First-principles data

scandium tantalate [P2$_{1}$/c] by PET-MAD-S 1.6+D3(BJ) (machine-learned potential) -> G$_{H}$ 96.26 GPa, Young's modulus (Voigt–Reuss–Hill average) 249.3 GPa, polycrystalline Poisson's ratio ν (Hill average) 0.295, polycrystalline longitudinal elastic wave velocity v$_{l}$ 6.972 km/s, S-wave velocity of the polycrystalline material 3.760 km/s, Debye temperature derived from elastic moduli 549.1 K
PbB$_{2}$Se$_{4}$ [I422] by PET-OMat-S (machine-learned potential) -> mean κ$_{lat}$ (T = 300 K) 2.501 W/m-K, in-plane (⊥ c) lattice thermal conductivity at 300 K 0.573 W/m-K, lattice thermal conductivity in the c direction at 300 K 6.356 W/m-K, average lattice thermal conductivity of the isotopically pure crystal at 300 K 2.688 W/m-K
Sc$_{2}$Cu$_{2}$GeSn [P3m1] by WC -> near-Fermi-level density of states (DOS, window half-width ≈ 0.2 eV) 0.201 states/eV per atom
LaPt$_{4}$Pd [F-43m] by HISS -> lowest zone-center optical phonon frequency (negative if imaginary) 56.05 cm^-1
K$_{2}$LiGaF$_{6}$ [Fm-3m] by GGA-PBEsol (remark: without LO-TO splitting) -> maximum zone-center phonon frequency (no LO-TO splitting) 525 cm^-1
YLiO$_{2}$ [R-3m] by DFT-LDA -> mean atomic volume 14.4 Å3/atom; vs measured: YLiO2 (P21/c): volume 12.87 Å³/atom (diffraction)
LaBiO2S [I4mm] by GGA-PBEsol (remark: without LO-TO splitting) -> maximum zone-center phonon frequency (no LO-TO splitting) 452 cm^-1
titanium monosilicide [Fm-3m] by DFT-LDA -> near-Fermi-level density of states (DOS, window half-width ≈ 0.4 eV) 0.353 states/eV per atom, highest Γ-point phonon frequency of the simulation cell 416.6 cm^-1
LiCa$_{2}$AgBr$_{6}$ [R3] by PBEsol+D3(BJ) -> m$_{e}$* 0.37 m_0
In4BiSb3 [P-43m], +1.6% uniaxial strain along [001] by MACE-MPA-0 (machine-learned potential) -> lowest zone-center optical phonon frequency (negative if imaginary) 37.35 cm^-1
TaMo3Se7Te [P3m1], at 3 GPa by rVV10 -> near-Fermi-level density of states (DOS, window half-width ≈ 0.4 eV) 0.257 states/eV per atom
Ba$_{2}$H$_{2}$Br$_{3}$Cl [Pm] by GGA-PBEsol -> bulk elastic modulus 29 GPa
GaAlAsSb [Pmm2], external pressure of 4.5 GPa by r2SCAN50 -> computed band gap 3.06 eV
montroydite (mercuric oxide) [Pnma] by r2SCAN+D3(BJ) -> E − E(P3221) -2.67 meV per atom
Mg3Ti3In2 [Amm2] by r²SCAN -> near-Fermi-level density of states (DOS, window half-width ≈ 0.2 eV) 0.681 states/eV per atom
TiTaCo$_{2}$Ge$_{2}$ [P4mm] by r²SCAN -> computed band gap 0.00 eV
NbPd [P4/nmm] by SCAN -> near-Fermi-level density of states (DOS, window half-width ≈ 0.2 eV) 0.714 states/eV per atom, average v$_{F}$ 3.966 10⁵ m/s
GaAl$_{3}$N$_{2}$As$_{2}$ [Cm] by r2SCAN+D3(BJ) (remark: doubtful: the gap is so narrow that the bands may be crossed or inverted) -> computed smallest direct gap 0.343 eV
Pd$_{2}$AlGa [P4/mmm] by HSE -> mean atomic volume 14.4 Å3/atom
CaYPt$_{2}$ [C2] by SevenNet-l3i5 (machine-learned potential) -> mean atomic volume 22.7 Å3/atom
Ti$_{3}$ZnC [P6$_{3}$/mmc] by GGA-PBEsol -> elastic modulus C$_{33}$ 183.8 GPa, elastic modulus C$_{44}$ 76.88 GPa, polycrystalline Poisson's ratio ν (Hill average) 0.239, polycrystalline longitudinal elastic wave velocity v$_{l}$ 6.730 km/s, S-wave velocity of the polycrystalline material 3.942 km/s, Debye temperature derived from elastic moduli 544.5 K
Co4Ni [Immm] by MS0 -> near-Fermi-level density of states (DOS, window half-width ≈ 0.2 eV) 0.642 states/eV per atom, spin polarization near E$_{F}$ -52.18 %, largest local spin magnetic moment μ$_{spin}$ 1.766 μ_B
Hg$_{3}$ZnTe$_{4}$ [Pm] by HSE -> computed band gap 0.39 eV
PtSnS [Pca21] by r²SCAN -> mean atomic volume 19.5 Å3/atom